Simulation summary

HSE06@PBE gives GaBNP (P-6m2) (-1.2% biaxial strain in the (0001) plane) a theoretical Eg^dir of 0.804 eV.
r2SCAN meta-GGA predicts that zinc-blende LiBr has a theoretical band-gap energy of 5.7 eV. Experiment gives LiBr (Fm-3m) a band gap of 7.6 eV.
DFT (PBE) predicts that rutile ZnF₂ ((001)-plane biaxial strain: +2.4%, cell clamped out of plane) (remark: without LO-TO splitting) has a highest-frequency Γ mode without LO–TO splitting of 447 cm^-1. Experiment gives unstrained ZnF2 (P42/mnm) a highest zone-centre phonon of 522 cm⁻¹ (polarized Raman scattering at room temperature).
PBEsol+D3 predicts that matlockite-type BaFI has a theoretical Eg^dir of 4.011 eV.
PET-MAD-S 1.6 (machine-learned potential) gives WMoO6 (P21) a compression modulus of 69 GPa.
DFT (PBE) predicts that Cu3Au-type Pt₃Sn has a near-Fermi-level density of states (DOS, window half-width ≈ 0.2 eV) of 0.298 states/eV per atom, a Fermi-surface average of vF of 2.996 10⁵ m/s, a polycrystalline shear modulus in the Voigt-Reuss-Hill approximation of 59.84 GPa, a VRH-averaged elastic modulus E of 163.2 GPa, a C11 of 265.6 GPa and a C12 of 166.0 GPa.
MACE-MPA-0 (machine-learned potential) predicts that ZnMn₂Se₄ (Fd3̄m) has an E_f of -0.5 eV per atom.
HSE06 hybrid DFT predicts that Sr₂TlAsI₂ (P6̄m2) ((0001) in-plane biaxial strain of +0.75%) has a theoretical band-gap energy of 0.8 eV.
DFT-LDA gives MgCd₂STe₂ (Imm2) a frequency of the lowest Γ-point optical mode (negative values denote imaginary frequencies) of 17.12 cm^-1.
DFT (PBE) predicts that Sr₄SbNbS₈ (C2/m) (lattice fixed to that of Ba₄SbNbS₈) has a theoretical band-gap energy of 0.0 eV.
DFT (PBE) predicts that cubic perovskite PbSnO3 (Pm-3m) (remark: doubtful) has a harmonic mean of the directional hole effective masses of 1.446 m_0.
r2SCAN meta-GGA gives Cs₂ZrF₄Br₂ (P4/mmm) a density of states at the Fermi energy of 0.418 states/eV per atom.
DFT (PBEsol) predicts that BaCaTi₂O₆ (Fm3̄m) ((001) in-plane biaxial strain of +1.2%) has an E(ε) − E(0) of 3.633 meV/atom and a mean in-plane stress (negative in compression) of 4.222 GPa.
r2SCAN meta-GGA predicts that cubic SrTiO₃ (uniaxial strain ε = -1.2% along [110]) (remark: doubtful) has a harmonic mean of the directional hole effective masses of 1.140 m_0.
DFT (PBEsol) gives In₂AlN₃ (Cmc2₁) a cell volume per atom of 14 Å³ per atom.
rev-vdW-DF2 predicts that NbWSe₃Te (P3m1) ((0001) in-plane biaxial strain of +2%) has a near-Fermi-level density of states (DOS, window half-width ≈ 0.2 eV) of 0.517 states/eV per atom, an E(ε) − E(0) of 9.505 meV/atom and a mean in-plane stress (negative in compression) of 3.419 GPa.
PET-OMat-S (machine-learned potential) gives WIrO₄ (Cmmm) (uniaxial strain ε = -1.6% along [010]) (remark: doubtful: it relaxed to a cell whose proportions differ from the given one's by over 8%) a cell volume per atom of 11 Å³ per atom.
DFT (PBE) gives Ti₂MnIr (P4/mmm) a compression modulus of 211 GPa.
DFT (PBE) gives Si₄GeC₃ (P4̄3m) a cell volume per atom of 13 Å³ per atom.
DFT (PBEsol) gives PbSiGe2 (P3m1) (-0.8% biaxial strain in the (0001) plane) a near-Fermi-level density of states (DOS, window half-width ≈ 0.4 eV) of 0.190 states/eV per atom, an E(ε) − E(0) of 1.201 meV/atom and a mean in-plane stress (negative in compression) of -0.867 GPa.
DFT-LDA gives PdBi (P6₃/mmc) a near-Fermi-level density of states (DOS, window half-width ≈ 0.2 eV) of 0.480 states/eV per atom and a Fermi-surface average of vF of 8.550 10⁵ m/s.
DFT (PBE) predicts that GaAl₃P₂As₂ (Pmm2) has an E_f of -0.5 eV per atom.
PBE+D3(BJ) gives Zn₂SeS (P4̄m2) ((001) in-plane biaxial strain of +1%) an E(ε) − E(0) of 0.851 meV/atom and a mean in-plane stress (negative in compression) of 0.788 GPa.
DFT (PBEsol) gives InGaZnO₄ (R3m) ((0001)-plane biaxial strain: +2.4%, cell clamped out of plane) (remark: without LO-TO splitting) a highest-frequency Γ mode without LO–TO splitting of 591 cm^-1.
DFT (PBE) gives ZrRe₂Mo (P2/m) (pressurized to 10 GPa) a cell length a of 2.753 Å, a b of 4.481 Å, a cell parameter along the c axis of 5.228 Å, a density of 14.63 g/cm³, an average nearest-neighbour interatomic distance of 2.704 Å and a ⟨d⟩ from the Re site to its 14 NNs of 2.924 Å.
DFT-LDA predicts that SeS2 (C2) (+1% biaxial strain in the (010) plane) has an E(ε) − E(0) of 0.849 meV/atom and a mean in-plane stress (negative in compression) of 0.801 GPa.
r2SCAN meta-GGA gives Ag2MnSi2O6 (Fdd2) a magnetic moment of 0.5 μ_B/atom.
DFT (PBE) gives defect chalcopyrite ZnGa₂Se₄ (I4̄) ((001) in-plane biaxial strain of -1%) a harmonic mean of the directional hole effective masses of 0.274 m_0.
DFT (PBE) predicts that Mo₃Mn₅Ni₃Al (P3m1) has a max. atomic spin moment ms of 0.820 μ_B.
PET-OMat-S+D3(BJ) (machine-learned potential) predicts that GaAl₆PAs₆ (Imm2) (shear strain of +3% between the [010] and [100] directions) has an E(ε) − E(0) of 1.824 meV/atom and a shear stress τ of 0.837 GPa.
rev-vdW-DF2 gives SbCoO2S (Pmm2) (remark: not the ground state) a density of 5.596 g/cm³, an average nearest-neighbour interatomic distance of 2.025 Å, a cell length a of 3.549 Å, a b of 4.202 Å, a cell parameter along the c axis of 4.871 Å and a ⟨d⟩ from the Sb site to its 8 NNs of 2.681 Å.
DFT (PBE) predicts that murashkoite (FeP) ((010)-plane biaxial strain: -3%, cell clamped out of plane) has an average nearest-neighbour interatomic distance of 2.184 Å, a shortest P–X distance (X in the first shell) of 2.184 Å and a first-shell P bond distance (max.) of 2.537 Å.